Computed values

MACE-MPA-0 (machine-learned potential) gives B2NP in P3m1 (-1% uniaxial strain along [1-100]) a volume of 9.0 Å³/atom.
PBEsol gives TlYSn2O6 in I-42m a formation energy of -1.93 eV/atom.
Measurements on unstrained BaSnO3 (Pm-3m) find a volume of 13.87 Å³/atom (diffraction). rigid-ion Morse (force field) gives BaSnO3 in Imma (+1.6% uniaxial strain along [001]) (remark: doubtful) a volume of 14.2 Å³/atom.
PBE gives BaSrTa2O6 in Amm2 (uniaxial [100] strain of +2.4%) a volume of 13.8 Å³/atom.
rev-vdW-DF2 predicts that NbV4Si3 in I4/mcm has a formation energy of -0.46 eV/atom.
PET-OMat-S (machine-learned potential) gives PtAg in P63/mmc a formation energy of -0.05 eV/atom.
PBEsol predicts that a two-dimensional crystal of GaTe (uniaxial strain of +3% in the sheet plane, transverse to the shortest primitive vector) (remark: without LO-TO splitting) has a highest zone-center phonon frequency of 285 cm-1.
LDA gives VSnSe4 in P2/m (uniaxial [010] strain of -4.5%) a net magnetic moment of 0.00 μB/atom.
PET-OMat-S (machine-learned potential) gives Ni3Cd3Te4 in Pm (-2.4% biaxial strain in the (010) plane) a volume of 23.2 Å³/atom.
WC predicts that Tb2BiO2 in I4/mmm (+3% equibiaxial strain in (100), other strain components zero) has a calculated band gap of 0.00 eV.
MACE-MPA-0 (machine-learned potential) gives HgZnSeTe in P2 a bulk modulus of 29 GPa.
HSE06 predicts that Al5GaP6 in P31m (ε_biax = -0.8% in the (0001) plane) has a calculated smallest direct gap of 2.882 eV.
PBE gives Al3B2P2As3 in R3m a calculated band gap of 0.62 eV.
PBE+D3(BJ) predicts that AlB5P6 in P-62m has a hole mass (harmonic mean over directions) of 0.398 m_e.
In experiments on ZrSiO4 (I41/a), the volume is 10.09 Å³/atom (diffraction). PET-MAD-S 1.6+D3(BJ) (machine-learned potential) predicts that reidite (ZrSiO4) in I41/a has a volume of 9.8 Å³/atom.
GFN1-xTB (tight binding) gives TiO2(B) (uniaxial [010] strain of +2.4%) an energy relative to the unstrained cell of 3.036 meV/atom and a uniaxial stress, positive in tension of 3.751 GPa.
PBE predicts that ordered InP0.5Sb0.5 in P-4m2 has a lowest optical phonon at the zone centre (negative if imaginary) of 48.90 cm⁻¹.
PET-OMat-S (machine-learned potential) predicts that K4CuCrS4 in I222 has a formation energy of -0.90 eV/atom.
PBE+D3(BJ) gives CdGeS2 in I4/mcm (uniaxial [001] strain of +0.75%) a lattice constant a of 8.270 Å, a lattice constant c of 5.879 Å, a density of 4.116 g/cm³, a mean distance to the nearest neighbour of 2.449 Å, a shortest distance from Cd to its first shell of neighbours of 2.939 Å and a longest distance from Cd to its first shell of neighbours of 2.939 Å.
PBEsol gives Ba2ZrNbO6 in P4/mmm (-1.6% biaxial strain in the (100) plane) a calculated band gap of 0.00 eV.
Tersoff (force field) predicts that ordered Ge0.3125Si0.6875 in Pm (ε_biax = +1% in the (010) plane) has a volume of 21.1 Å³/atom.
mBJ+SOC gives MgPb2TeO6 in Fm-3m a hole mass (harmonic mean over directions) of 0.807 m_e.
LDA predicts that Fe3TlTe3 in P63/m has a calculated band gap of 0.00 eV.
Measurements on LaMnSi2 (Cmcm) find a net moment of 0.45 μB/atom (extrapolated to infinite field, at 4.2 K, by magnetic measurements, on a polycrystal). LAK predicts that LaMnSi2 in Cmcm (+3.6% biaxial strain in the (100) plane) has a net magnetic moment of 0.83 μB/atom.